compound	symmetry	theory	V/N [A^3/atom]	experiment
rutile stannic oxide	-	PBE	12.5	volume = 11.91 Å³/atom (diffraction)
triclinic TaMoAs4	P1, No. 1	LDA	17.0	-
trigonal CsBiRe2O8	P-3m1, No. 164	LDA	19.8	-
orthorhombic silicon dioxide	C2221, No. 20	PBEsol	15.3	volume = 15.08 Å³/atom (diffraction)
tetragonal CaCo2As2	I4/mmm, No. 139	PBE	16.6	-
orthorhombic HfZrTi2N2	Cmmm, No. 65	PET-OMat-S (machine-learned potential)	14.1	-
orthorhombic In3AsSb2	Imm2, No. 44	PBE	34.1	-
TiPdSi2	P21/m	WC	14.8	-
trigonal hafnium dioxide	P-3m1, No. 164	PET-OMAD-S+D3(BJ) (machine-learned potential)	13.1	HfO2 (P21/c): volume = 11.53 Å³/atom (diffraction)
hexagonal PbZnTe2	P63mc, No. 186	PBE+D3(BJ)	34.0	-
tetragonal In2AgSn	P4/mmm, No. 123	PET-OMat-S (machine-learned potential)	24.8	-
tetragonal Al3As2Sb	I-4m2, No. 119	PBEsol	24.8	-